{"formula": "triclinic B2O2S", "sg": "P-1, #2", "xc": "r2SCAN+rVV10", "atomic volume [Å³/atom]": 14.0}
{"formula": "triclinic GeB2Se5", "sg": "P-1, #2", "xc": "r2SCAN+rVV10", "atomic volume [Å³/atom]": 23.6}
{"formula": "Cs2SrHgBi2", "sg": "Pmc21", "xc": "r²SCAN", "atomic volume [Å³/atom]": 49.3}
{"formula": "LaHfO", "sg": "P-3", "xc": "r²SCAN", "atomic volume [Å³/atom]": 19.2}
{"formula": "hexagonal strontium carbonate", "sg": "P62, #171", "xc": "r²SCAN", "atomic volume [Å³/atom]": 19.7, "expt.": "SrCO3 (Pnma): volume 12.84 Å³/atom (diffraction)"}
{"formula": "rhombohedral Au4S", "sg": "R-3m, #166", "xc": "r2SCAN+rVV10", "atomic volume [Å³/atom]": 19.9}
{"formula": "tetragonal Al17BeFe9", "sg": "P4/mmm, #123", "xc": "r²SCAN", "atomic volume [Å³/atom]": 12.4}
{"formula": "orthorhombic AuTlS2", "sg": "Cmcm, #63", "xc": "r²SCAN", "atomic volume [Å³/atom]": 28.9}
{"formula": "orthorhombic RuNiZnO4", "sg": "Imma, #74", "xc": "r2SCAN+U", "atomic volume [Å³/atom]": 10.8}
{"formula": "triclinic GaAg3I4", "sg": "P1, #1", "xc": "r2SCAN+rVV10", "atomic volume [Å³/atom]": 32.3}
{"formula": "cubic AlAu2Mg", "sg": "Fm-3m, #225", "xc": "r²SCAN", "atomic volume [Å³/atom]": 16.7}
{"formula": "orthorhombic RuSc3C4", "sg": "Immm, #71", "xc": "r²SCAN", "atomic volume [Å³/atom]": 11.5, "expt.": "volume 11.51 Å³/atom (293 K, diffraction)"}
{"formula": "LiMn4Pt3", "sg": "Pmmm", "xc": "r²SCAN", "atomic volume [Å³/atom]": 14.4}
{"formula": "tetragonal Zn3MgS4", "sg": "P-4m2, #115", "xc": "r²SCAN", "atomic volume [Å³/atom]": 20.3}
{"formula": "AuSnO(BO3)", "sg": "P-1", "xc": "r2SCAN+rVV10", "atomic volume [Å³/atom]": 12.6}
{"formula": "NbAsS5", "sg": "R3m", "xc": "r2SCAN+rVV10", "atomic volume [Å³/atom]": 20.4}